First-principles data

Au2Cu2In3Sn (space group Pmm2)
functional: PBE
E_f: -0.1 eV per atom

V4Cr2O9F3 (space group Amm2)
functional: r2SCAN
largest single-site spin moment (m_max): 2.910 μ_B

LiCuNiF4 (space group Imma)
functional: PBE+U
largest single-site spin moment (m_max): 1.840 μ_B

EuZn2CSe (space group P3m1)
functional: PBE
total magnetic moment per atom: 1.4 μB per atom

Ru3Ir (space group Imm2), +1.6% biaxial strain in the (100) plane, other dimensions held
functional: LDA
DOS within ~0.2 eV of EF: 0.833 states/eV per atom
⟨vF⟩: 5.809 10⁵ m/s

MnFe2Co (space group Cmmm), +3% biaxial strain in the (100) plane
functional: PBEsol
V/N: 11 Å3/atom

BaZnFeH6 (space group F-43m)
functional: PBEsol
lowest q = 0 optical phonon frequency ν_opt (minus sign if imaginary): -241.5 cm-1
relative permittivity εr (electronic contribution, averaged over directions): 8.514

LiInO2 (space group I41/amd)
functional: PBEsol+D3(BJ)
remark: doubtful
mh* (harmonic average over directions): 1.253 m_e

Fe4Co5Ni (space group P4/mmm), -3% uniaxial strain along [100]
functional: EAM (force field)
V/N: 11 Å3/atom

MnBi2Te4, 2D slab
functional: rSCAN
electron affinity χ: 4.0 eV

CrCoCl6 (space group R3)
functional: LDA
total magnetic moment per atom: 0.4 μB per atom

VOCl (space group Pmmn)
functional: vdW-DF2
total magnetic moment per atom: 0.7 μB per atom

PdCo3Si8 (space group R-3m), at a pressure of 7.5 GPa
functional: PBE
DOS within ~0.4 eV of EF: 0.269 states/eV per atom

rock-salt CsCl (space group Fm-3m)
functional: rSCAN
V/N: 43 Å3/atom
expt.: volume 43.24 Å³/atom (diffraction)

PdPtGeSi (space group Pmn2_1)
functional: PET-OMat-S (machine-learned potential)
V/N: 16 Å3/atom

W3MoS2Se6 (space group P3m1)
functional: HSE06
theoretical smallest direct gap: 1.003 eV